DFT results

- NaBa2Ta3O10 (I-4m2, #119): HSE06 computed minimum direct band gap 3.81 eV
- Cs2CrCl6 (Fm-3m, #225): r2SCAN+U computed minimum direct band gap 0.43 eV
- AgBiOI2 (P4/nmm, #129): HSE06 computed minimum direct band gap 1.31 eV
- CdFe2S4 (Pc, #7): r²SCAN computed minimum direct band gap 1.20 eV
- NaLuF4 (P3): HSE06 computed minimum direct band gap 9.80 eV
- BaZrF6 (Fm-3m, #225): HSE06 computed minimum direct band gap 9.16 eV, mass density 2.90 g/cm^3
- LiAlO2 (P41212): PBE computed minimum direct band gap 4.63 eV
- NaTe (Pbam): r2SCAN+rVV10 computed minimum direct band gap 0.42 eV
- Mg2ScCl7 (C2/m): HSE06 computed minimum direct band gap 4.96 eV
- Cs4Al3F13 (P4/mmm, #123): HSE06 computed minimum direct band gap 8.11 eV
- Tl3TaSe6 (C2, #5): r²SCAN computed minimum direct band gap 1.14 eV
- Cs2AgAlC6 (Cm, #8): r²SCAN computed minimum direct band gap 3.37 eV
- Na6Pt3H10 (Fmmm, #69): HSE06 computed minimum direct band gap 1.20 eV
- PdRhSe2I2 (C2/m): HSE06 computed minimum direct band gap 0.88 eV
- Ge2W5As2Te10 (P3m1, #156): HSE06 computed minimum direct band gap 1.20 eV
- TlBiTe2 (R-3m): HSE06 computed minimum direct band gap 0.79 eV, mass density 7.81 g/cm^3, decomposition energy ΔEd (compound minus competing phases) -44 meV/atom; vs experiment: density = 8.15 g/cm³ (X-ray density)
- Zr2IBr3 (Pm): HSE06 computed minimum direct band gap 1.09 eV
- Sr6WMoO12 (R-3, #148): HSE06 computed minimum direct band gap 4.12 eV
- Ag2PdBr6 (C2/m, #12): HSEsol computed minimum direct band gap 0.74 eV, mass density 5.17 g/cm^3
- zinc-blende CuI: HSE06 computed minimum direct band gap 2.72 eV; vs experiment: band gap = 2.95 eV
- AcIBr2 (P2_1/m, #11): HSE06 computed minimum direct band gap 4.35 eV
- CuS (Pa-3, #205): PBE computed minimum direct band gap 1.12 eV
- Hf2I3Br (P2_1/m, #11): HSE06 computed minimum direct band gap 0.93 eV
- BiNbSe2Br5 (F222, #22): r2SCAN+D4 computed minimum direct band gap 1.76 eV
- HgO (R-3): HSE06 computed minimum direct band gap 2.24 eV
- Li8Tc6O25 (P1, #1): r²SCAN computed minimum direct band gap 2.05 eV
- CrOF (P21/c): r2SCAN+U computed minimum direct band gap 2.51 eV
- Mn2MoO2(BO3) (Pbam, #55): r2SCAN+U computed minimum direct band gap 3.02 eV
- NaPS2 (Cc, #9): HSE06 computed minimum direct band gap 2.66 eV, mass density 2.08 g/cm^3
- Ca3SnS5 (C2/m): r²SCAN computed minimum direct band gap 0.89 eV
- NaSr2OsO6 (P2_1/c, #14): HSE06 computed minimum direct band gap 1.20 eV
- La2NbReN6 (Pc, #7): HSE06 computed minimum direct band gap 1.26 eV